Calculated properties

Ir₂Nb₂GeSi (space group No. 6); DFT-r2SCAN; energy spacing of the two uppermost valence bands 0.00 eV
C₁₀H₂₂O₄SeSn₂ (space group No. 2); r2SCAN+rVV10 shifted to the HSE06 gap; n(589 nm) at 24° from c 1.69; index of refraction at 589 nm along a principal axis tilted 29° from a 1.71; 589 nm refractive index along an indicatrix axis inclined at 48° to b 1.73
Tl(NO₃)₃·3H₂O (space group No. 148); r2SCAN+rVV10; average volume per atom 9.5 Å3/atom [experiment: volume 9.98 Å³/atom (diffraction)]
Ga₂NbTi (space group No. 38); DFT-r2SCAN; absolute value of the nuclear quadrupole coupling constant of niobium 18.1 MHz; highest NQR transition frequency for Nb 3.00 MHz
Al₆GaTi₂ (space group No. 12); DFT-r2SCAN; imaginary part of the dielectric constant due to interband transitions at 0.5 eV 52; imaginary part of the dielectric constant due to interband transitions at 0.75 eV 49; imaginary part of the dielectric constant due to interband transitions at 1 eV 50; imaginary part of the dielectric constant due to interband transitions at 1.25 eV 46; imaginary part of the dielectric constant due to interband transitions at 1.5 eV 36; imaginary part of the dielectric constant due to interband transitions at 2 eV 32
La2CrSi2 (space group C2/m); DFT-r2SCAN; Si–Si nearest-neighbor distance 2.46 Å; nearest-neighbour bond length d(Cr–Si) 2.62 Å; nearest-neighbour bond length d(La–Si) 3.15 Å
C₁₄H₈Cu₂N₆O (space group No. 15); r2SCAN+rVV10 shifted to the HSE06 gap; static refractive index n(0) 1.96; clamped-ion dielectric permittivity ε(∞) 3.82; index of refraction n for 589 nm light 2.06; birefringence in the long-wavelength limit 0.264; birefringence at 589 nm 0.333; direct absorption onset at α = 1 μm⁻¹ 1.97 eV
Tb₃CeRb₃Se₈ (space group No. 166); r2SCAN+rVV10; density of states effective mass for electrons 29 m₀; conduction-band effective DOS at room temperature 3.9e+21 cm⁻³; CB1–CB2 separation 0.17 eV; hole eff. mass 1.1 m₀; hole density-of-states effective mass 2.3 m₀; effective DOS N_v (T = 300 K) 8.5e+19 cm⁻³
C5HF4N (space group Pnma); r2SCAN+rVV10; hole effective mass along [010] 9.2 m₀; effective mass of holes in the a direction 28 m₀
FeLi₇N₄ (space group No. 11); DFT-r2SCAN; average volume per atom 8.9 Å3/atom
Cu₄Pt₇Pd (space group No. 164); DFT-r2SCAN; plasma frequency 6.89 eV; Fermi-surface rms average of v_F 5.24 ×10⁵ m/s; bulk resistivity × electron mean free path 6.66 ×10⁻¹⁶ Ω m²; smallest principal plasma frequency 4.71 eV; maximum plasma frequency 7.75 eV; electrical resistivity times electron mean free path (ρ·λ) for transport along the best axis 5.32 ×10⁻¹⁶ Ω m²
Ru2ZrGa (space group P4/mmm); DFT-r2SCAN; resistivity–mean free path product along the worst axis 13.2 ×10⁻¹⁶ Ω m²
FeCoP2 (space group P21/m); DFT-r2SCAN; electron occupation of the 3d subshell per iron atom 7.1; E_F-referenced center of mass of the occupied Fe 3d partial DOS -2.19 eV; electron occupation of the 3d subshell per cobalt atom 8.0; E_F-referenced center of mass of the occupied Co 3d partial DOS -2.50 eV; electron occupation of the 3p subshell per phosphorus atom 3.5; E_F-referenced center of mass of the occupied P 3p partial DOS -5.27 eV
natrotantite (Ta₄Na₂O₁₁); DFT-r2SCAN; distance to the convex hull 0.0 meV atom⁻¹; E_coh per atom 6.83 eV per atom; calculated density 7.69 g/cc; spin-orbit-corrected formation energy per atom -2.990 eV per atom [experiment: density 7.706 g/cm³ (natrotantite, calculated from X-ray cell)]
Cd2TcI8 (space group C2/m); r2SCAN+rVV10; main component V_zz of the EFG tensor at Cd 7.25 ×10²¹ V/m²; EFG asymmetry parameter η at the Cd site 0.64; main component V_zz of the EFG tensor at Tc 1.31 ×10²¹ V/m²; EFG asymmetry parameter η at the Tc site 0.60; absolute value of the nuclear quadrupole coupling constant of technetium 4.09 MHz; highest NQR transition frequency for Tc 0.662 MHz
Zn₁₃Nb (space group No. 12); DFT-r2SCAN; reflectivity (450 nm) 62 %; reflectivity (550 nm) 61 %; reflectivity (633 nm) 63 %; reflectivity (650 nm) 64 %